Simulation summary

Compound & Symmetry & Functional & Remark & E_form [eV atom⁻¹] & measured \\
\hline
orthorhombic Bi₃Sn₂Au₂Ag₈Sb & Fmm2 & r2SCAN meta-GGA & - & 0.13 & - \\
tetragonal WTaGe₂Si₂ & P4/mmm & SevenNet-l3i5 (machine-learned potential) & - & -0.15 & - \\
orthorhombic Al₅WTi₆ & Cmmm & vdW-DF2 & doubtful: it includes the strain energy of another functional's geometry & -0.32 & - \\
monoclinic Sn₂GeSi₂C & Cm & DFT-LDA & doubtful: it includes the strain energy of another functional's geometry & 0.44 & - \\
IrCo2Pt & R-3m & PET-OMat-S (machine-learned potential) & - & 0.00 & - \\
rhombohedral AgPd₂La₃ & R-3c & vdW-DF2 & doubtful: it includes the strain energy of another functional's geometry & -0.67 & - \\
orthorhombic CsBr₃ & Pnma & r2SCAN meta-GGA & - & -1.24 & formation enthalpy -432.6 kJ/mol (298.15 K, National Bureau of Standards evaluation of measurements) \\
monoclinic ordered Ge₀.₃₇₅Sn₀.₃₇₅Si₀.₂₅ & Cm & OFR2 & doubtful: it includes the strain energy of another functional's geometry & 0.06 & - \\
triclinic SnIn₅SbAs₂Te & P1 & BEEF-vdW & doubtful: it includes the strain energy of another functional's geometry & -0.14 & - \\
orthorhombic GeO₂ & Pnma & MACE-MPA-0+D3(BJ) (machine-learned potential) & - & -1.78 & GeO2 (amorphous): formation enthalpy -129.08 kcal/mol \\
monoclinic Sc₄Sr₂SO₇ & C2/m & MACE-MPA-0 (machine-learned potential) & - & -3.26 & - \\
rhombohedral Pd₄HfSc₃ & R-3m & r2SCAN meta-GGA & - & -0.85 & - \\